Computed values

When O$_{14}$Ru$_3$TiTl$_4$ (R-3m) is calculated with DFT-r2SCAN, the volume is 12.2 Å³/atom. We ran DFT-r2SCAN on Ba5BeTa24O66 (P3) and found that its volume is 13.3 Å³/atom. When Ca$_{15}$O$_{16}$Zn (I4$_1$/amd) is calculated with r2SCAN0, the volume is 12.4 Å³/atom. When K$_2$MgTe$_2$ (Ibam) is calculated with r2SCAN+rVV10, the volume is 36.9 Å³/atom. We ran DFT-r2SCAN on Sc2Hf8Sn2N9 (P4/mmm) and found that its volume is 14.0 Å³/atom. We ran DFT-r2SCAN on AlFe$_6$Nb$_4$Si (P-3m1) and found that its volume is 13.6 Å³/atom. We ran DFT-HSE06 on AsLa$_2$LiO$_6$ (R-3) and found that its volume is 11.4 Å³/atom. When AlPaBr6Cl2 (C2) is calculated with DFT-r2SCAN, the volume is 36.2 Å³/atom. When AlCs$_2$GaTe$_4$ (C2/c) is calculated with r2SCAN+rVV10, the volume is 39.0 Å³/atom. We ran r2SCAN+rVV10 on RbKCuP (P21/m) and found that its volume is 26.9 Å³/atom. We ran vdW-DF3-opt2 on HgGa2Se2 (R-3m) and found that its volume is 27.1 Å³/atom. When AlAsGe$_{14}$Hf$_8$O$_{48}$ (P1) (nonmagnetic calculation) is calculated with DFT-r2SCAN, the volume is 14.0 Å³/atom. When monoclinic Dy$_2$O$_3$ is calculated with DFT (LDA), the volume is 13.1 Å³/atom. In the lab, Dy2O3 (Ia-3) shows a volume of 15.01 Å³/atom (diffraction). When Bi$_2$Rh$_2$Sr (P4/nmm) is calculated with r2SCAN+rVV10, the volume is 23.8 Å³/atom. When CsN$_7$Sc$_4$Zr$_2$ (R-3m) is calculated with DFT-r2SCAN, the volume is 13.2 Å³/atom. When NaO$_3$Pa (P4/nmm) is calculated with r2SCAN+rVV10, the volume is 12.3 Å³/atom.